Task: estimate the r²SCAN result for the (0 0 1) surface plane of pyrite cobalt disulfide (t_film = 10.8 Å).
Answer: net magnetic moment μ 0.33 μB/atom

Task: estimate the LDA (VWN) result for Fe3Ni3Au2 [P2/m, #10].
Answer: net magnetic moment μ 1.20 μB/atom

Q: What does LDA give for a (001) film of Pt2Ni3Cu (about 12 Å thick ({101} on the underlying tetragonal axes), with Co for the outermost Ni)?
A: The net magnetic moment μ is 0.55 μB/atom.

Task: estimate the PBEsol result for the (0 1 0) surface plane of cerium monosilicide [Pnma, #62] (t_film = 5.8 Å).
Answer: net magnetic moment μ 0.51 μB/atom

Q: What does PBE give for the (11-20) surface plane of Co3Ge2 [P-6m2, #187] (t_film = 7.8 Å)?
A: The net magnetic moment μ is 0.46 μB/atom.

Q: What does PBEsol give for the (1 0 0) surface plane of RhCuF8 [Imm2, #44] (t_film = 9.3 Å)?
A: The net magnetic moment μ is 0.33 μB/atom.

Task: estimate the PBE result for a (111)-oriented film of metallic rhodium (approximately 11 Å thick, with Co on the outermost Rh sites).
Answer: net magnetic moment μ 0.89 μB/atom

Q: What does PBE give for Mn3FeRu2As3 [Amm2, #38]?
A: The net magnetic moment μ is 1.36 μB/atom.

Q: What does PBE give for a 2D sheet of Co2I3Cl?
A: The net magnetic moment μ is 0.98 μB/atom.

Q: What does LDA give for CsCl-type CoFe?
A: The net magnetic moment μ is 2.23 μB/atom.
Experimentally, it has a saturation moment per atom of 2.35 μB (CsCl type (B2), atomically ordered).

Q: What does PBE give for Co4NiCu [Cm, #8]?
A: The net magnetic moment μ is 1.19 μB/atom.

Task: estimate the PBE result for Rb2NiO2 [I4/mmm, #139].
Answer: net magnetic moment μ 0.40 μB/atom

Q: What does PBEsol give for the (0 0 1) surface plane of iron [Fm-3m, #225] (t_film = 8.5 Å) (remark: doubtful)?
A: The net magnetic moment μ is 1.57 μB/atom.

Task: estimate the r²SCAN result for RuIrCo3 [I4mm, #107].
Answer: net magnetic moment μ 1.20 μB/atom

Q: What does PBEsol give for the (1 1 0) surface plane of CoCuAl2 [P4/mmm, #123] (t_film = 6.1 Å) (remark: doubtful)?
A: The net magnetic moment μ is 0.04 μB/atom.

Q: What does PBE give for the (1 1 0) surface plane of L10 NiFe (t_film = 7.0 Å)?
A: The net magnetic moment μ is 1.68 μB/atom.

Task: estimate the PBE result for VTaO4 [Cmmm].
Answer: net magnetic moment μ 0.33 μB/atom

Q: What does r2SCAN+rVV10 give for VTa2NbO8 [Cmm2, #35]?
A: The net magnetic moment μ is 0.33 μB/atom.

Task: estimate the r²SCAN result for the (10-10) surface plane of chromium trifluoride [R-3c, #167] (t_film = 5.7 Å).
Answer: net magnetic moment μ 0.75 μB/atom

Task: estimate the rVV10 result for a 2D sheet of 1T-chromium ditelluride (3L).
Answer: net magnetic moment μ 0.82 μB/atom

Task: estimate the PBE result for L12 MnPt3 [Pm-3m].
Answer: net magnetic moment μ 1.04 μB/atom
Experimentally, it has a saturation moment per atom of 1.01 μB.

Q: What does PBE give for the (1 0 0) surface plane of dicobalt silicide [Pnma, #62] (t_film = 4.9 Å)?
A: The net magnetic moment μ is 0.69 μB/atom.

Q: What does PBE give for the (0 0 1) surface plane of Fe2Co [Fmmm, #69] (t_film = 12.1 Å)?
A: The net magnetic moment μ is 2.34 μB/atom.

Task: estimate the PBEsol result for CoNiSi2 [Pmm2, #25].
Answer: net magnetic moment μ 0.06 μB/atom